- Ca6 Co9 Ni4 Sb1 (I4/mcm): r2SCAN formation energy from the elements -0.15 eV per atom
- CrVO4-type VPO4: HSE06 calculated band gap 3.18 eV
- Ti6PtGe (Pm-3): r2SCAN volume per atom 15.9 Å³/atom
- Be4 F6 O1 (P6mm): r²SCAN+rVV10 formation energy from the elements -3.40 eV per atom
- Au1 Si1 Tb1 (P63/mmc): PBE formation energy from the elements -0.83 eV per atom
- Cd1 Cr1 O7 S1 (P-1): r2SCAN ρ 3.02 g/cm3, atomisation energy per atom 4.30 eV per atom
- CaCo2Ni3 (P6/mmm): r2SCAN formation energy from the elements 0.04 eV per atom
- Be2 O5 Zn3 (Cmc21): PBE calculated minimum direct band gap 2.31 eV
- Ag1 Eu1 Pt4 (F-43m): r2SCAN volume per atom 18.2 Å³/atom
- Ba2 Hf1 S4 (I4/mmm): r²SCAN+D3 formation energy from the elements -2.27 eV per atom
- La4 Ni3 Zn5 (Pm): PBE ρ 7.13 g/cm3, energy relative to competing phases 16 meV/atom, atomisation energy per atom 3.43 eV per atom, total DOS at the Fermi energy 0.62 per eV per atom
- Al1 F3 (Im-3): r2SCAN calculated band gap 8.95 eV [measured: Al1 F3 (R-3c): band gap 11.0 eV (approximate value)]
- Ge1 Hf1 O6 Sr2 (I4/m): r2SCAN ρ 7.05 g/cm3, energy relative to competing phases 3 meV/atom, atomisation energy per atom 6.16 eV per atom
- Be1 Li1 P1 (P63mc): LAK volume per atom 12.0 Å³/atom [measured: Be1 Li1 P1 (P4/nmm): volume 13.15 Å³/atom (diffraction)]
- thortveitite-type Cr2P2O7: r2SCAN max. atomic moment 3.09 Bohr magnetons, net magnetization 0.00 T, energy of the lowest non-ferromagnetic order relative to the ferromagnetic state -10 meV per magnetic atom
- I4 Na4 S1 Sr1 (P42/m): r2SCAN ρ 3.70 g/cm3, energy relative to competing phases 35 meV/atom, atomisation energy per atom 3.05 eV per atom
- Cl3 Cu3 Hg2 S2 (C2/m), gap: HSE06, wavelength: 589, thickness: 500: r²SCAN+rVV10 with independent particles and HSE06's gap, where absorption reaches 1 per μm photon energy at which the absorption coefficient reaches 1 μm⁻¹ 1.99 eV
- Al2 N4 Sn1 Zn1 (I-4): r2SCAN ε_elec from r2SCAN 5.25
- K4MgFeSe4 (I222): r2SCAN formation energy from the elements -1.24 eV per atom
- trirutile LiTaWO6: PBE magnetization M 0.00 μB per atom
- LiCr2F6 (P1): r²SCAN+U fit to orders magnon band width W_mag (fit to spin configurations) 20 meV, Curie-Weiss temperature from energy mapping 63 K, Dsw (energy-mapping method) 14 meV Å²
- Pa1 Pd1 Pt1 Zn1 (P4/nmm): r2SCAN volume per atom 18.6 Å³/atom
- Ag1 Cs1 Pt1 (P63/mmc): r2SCAN volume per atom 31.6 Å³/atom
- Be5 Ti1 (P6/mmm): the RPA on formation and cohesion (on PBE's orbitals) cohesive energy in the random-phase approximation 3.60 eV per atom, energy of formation from the elements within the RPA -0.21 eV per atom